DFT results

When the (10-10) surface of ZnO (P63mc) is measured, the electron affinity is 4.6 eV ((10-10) face).
Task: estimate the DFT (PBE) result for the (10-10) surface of wurtzite ZnO [P63mc] (11.4 Å film).
Answer: E$_{vac}$ − E$_{CBM}$ 4.90 eV

Q: What does DFT (PBEsol) give for B on the C site (B$_\text{C}$) (next to 1 Si) in rhombohedral ZrSiC$_2$ [R3m] (biaxially strained by +3.6% in the ordered crystal's own (0001) plane, 1 out of 14)?
A: The lattice parameter a is 3.402 Å, the unit cell dimension c is 16.66 Å, the avg. dopant–NN distance is 1.974 Å and the change in average atomic volume is 0.837 %.

Q: What does DFT (PBEsol) give for the chromium zinc telluride CrZnTe2 [R-3m] (remark: not the ground state)?
A: The density of states within about 0.2 eV of the Fermi energy is 0.448 states/eV per atom, the mean Fermi speed is 4.376 10⁵ m/s, the spin polarization near E$_F$ is 7.34 % and the largest atomic spin magnetic moment is 2.993 μ_B.

Task: estimate the mBJ result for phenacite-type trigermanium tetranitride.
Answer: calculated max. energy gap near E$_F$ 3.592 eV and calculated highest occupied to lowest unoccupied eigenvalue gap 3.592 eV